Calculated properties

Ba4Sr6PdPt [Pmmm] by PBEsol → calculated band gap 0.0 eV
tetragonal Au5In [P4/mmm, no. 123] by PET-OMat-S (machine-learned potential) (remark: without LO-TO splitting) → highest phonon wavenumber at q = 0 (without LO–TO splitting) 139 cm-1
trigonal Nb4Ga2BC [P312, no. 149] by r2SCAN → density of states within about 0.4 eV of the Fermi energy 0.358 states/eV per atom
tetragonal Mn2Zr2CSn2 [I4/mmm, no. 139] by r2SCAN → density of states within about 0.2 eV of the Fermi energy 0.489 states/eV per atom, near-EF spin polarization -40.20 %, largest atomic spin magnetic moment 3.408 μ_B
trigonal Hf3TiBi2As2 [P-3m1, no. 164], P-3m1-type order, 0% pairs of dissimilar atoms by vdW-DF3-opt1 (remark: doubtful: it includes the strain energy of another functional's geometry) → ΔHf -0.7 eV per atom
orthorhombic Zr3NbO8 [Pmm2, no. 25] by r2SCAN → V/N 11 Å³ per atom
β-Sn [I41/amd] by HSE06 → calculated band gap 0.0 eV; vs expt.: band gap = 0 eV (a metal, no gap)
FeSi5 [I4/mcm] by r2SCAN → V/N 13 Å³ per atom
tetragonal CaLiBi [P4/nmm, no. 129] by HSE03 → calculated direct band gap 1.250 eV
orthorhombic BeSiAs2 [Amm2, no. 38] by PBEsol+D3 (remark: doubtful: it includes the strain energy of another functional's geometry) → ΔHf -0.1 eV per atom
monoclinic TiSnS2Se2 [Cm, no. 8], under uniaxial strain of -2.4% in the [010] direction by r2SCAN+D3(BJ) → lattice constant a 13.74 Å, b 3.499 Å, unit-cell parameter c 6.458 Å, mass density 4.724 g/cm^3, mean nearest-neighbor separation 2.502 Å, shortest bond length from Sn to its first coordination sphere 2.551 Å
rhombohedral Pb2Hg2S3Te [R3m, no. 160] by r2SCAN → direction-averaged hole mass mh (harmonic mean) 0.776 mₑ
trigonal WMo2S2Se2Te2 [P3m1, no. 156], -3% biaxial (0001) strain at constant perpendicular cell length by r2SCAN+D3(BJ) → mean nearest-neighbor separation 2.532 Å, shortest bond length from Te to its first coordination sphere 2.674 Å, maximum distance from Te to its first-shell neighbors 2.674 Å
monoclinic WCr10 [C2/m, no. 12], +0.5% isotropic strain within the (010) plane by PBEsol → V/N 12 Å³ per atom
orthorhombic K2HfHF5 [Amm2, no. 38], under 8 GPa by r2SCAN → strong-absorption onset (α = 10 μm⁻¹) 6.156 eV, reflectivity at 589 nm 5.945 %, 589 nm refractive index 1.645, k (589 nm) 0.000, 193 nm refractive index 2.112, k (193 nm) 0.467
monoclinic SnCd3S4 [Pm, no. 6] by PBEsol → bulk modulus K 42 GPa